Computed values

Ga₃IrS₂Se (Cm), start: r²SCAN
functional: GW (G0W0 from r2SCAN)
computed band gap: 2.41 eV

F₃GaMg (R3m)
functional: HSE06
computed band gap: 4.66 eV

AgAsCl₆Rb₂ (Fm-3m)
functional: DD-r2SCANH with spin-orbit coupling
computed band gap: 2.88 eV

BaCdSbF (P4/nmm)
functional: HSE06
computed band gap: 0.87 eV

Na₂NbO₆Ta (R3)
functional: HSE06
computed band gap: 4.27 eV

GeMoO4 (I41/a)
functional: r2SCAN
computed band gap: 1.88 eV

HgPO3Cl (P21)
functional: HSE06
computed band gap: 4.35 eV

BeLiPt₂ (P-6m2)
functional: r2SCAN
computed band gap: 0.00 eV

Cl₄CsLi₂Tl (P-4m2)
functional: HSE06
computed band gap: 4.90 eV

potassium acid fluoride (Pnnm)
functional: HSE06
computed band gap: 8.97 eV

BiMoO₆Sb (Pca2₁)
functional: r2SCAN
computed band gap: 2.07 eV

KHBr4 (Cm)
functional: r2SCAN
computed band gap: 2.28 eV

AgCs₃O (Pm-3m)
functional: HSE06
computed band gap: 0.76 eV

ILa₂Ni₂ (Ama2)
functional: PBEsol
computed band gap: 0.00 eV

Ca₂N₃Nb (P-1)
functional: evGW0
computed band gap: 2.11 eV

BiNaTe₂ (R-3m)
functional: r2SCAN+rVV10
computed band gap: 1.41 eV

LaGa4 (I4/mmm)
functional: r2SCAN+rVV10
computed band gap: 0.00 eV

Cs2AgSbCl6 double perovskite (Fm-3m)
functional: HSE06+D3
computed band gap: 2.16 eV

AlB₄MoTc₃ (Pmm2)
functional: HSE06
computed band gap: 0.00 eV

scheelite-type sodium technetate(VII)
functional: HSE06
computed band gap: 4.21 eV

AsO₄Rh (I4₁md)
functional: DD-r2SCANH with spin-orbit coupling
computed band gap: 1.46 eV

tungstia (P2₁/c)
functional: HSE06
computed band gap: 3.09 eV
experimental value: WO3 (phase not stated): band gap = 2.7 eV (indirect, approximate)

BiCs₂GaH₂ (Imm2)
functional: r2SCAN+rVV10
computed band gap: 1.54 eV

hexagonal lithium zinc antimonide (P6₃mc)
functional: r2SCAN
computed band gap: 0.80 eV

Cu₄KP₂ (R-3m)
functional: r2SCAN
computed band gap: 0.00 eV

InRbS₂ (I-42d)
functional: HSE06
computed band gap: 2.87 eV

Al₂Te₅ (C2/m)
functional: HSE06
computed band gap: 1.35 eV

YCl3 (C2/m)
functional: GW (G0W0 from r2SCAN)
computed band gap: 7.81 eV

indium monoiodide (Cmcm)
functional: DD-r2SCANH with spin-orbit coupling
computed band gap: 1.93 eV

CdCsSe₃Y (Cmcm)
functional: r2SCAN
computed band gap: 2.69 eV
experimental value: optical gap = 2.54 eV (for light along the 11.1 Å axis, at an unstated temperature, by optical absorption, on a single crystal)

AgAsMoO₆ (P2₁2₁2₁)
functional: r2SCAN
computed band gap: 1.86 eV

orthorhombic barium difluoride (Pnma)
functional: G0W0 with spin-orbit coupling
computed band gap: 11.00 eV
experimental value: BaF2 (fluorite, Fm-3m): band gap = 10.59 eV (low temperature)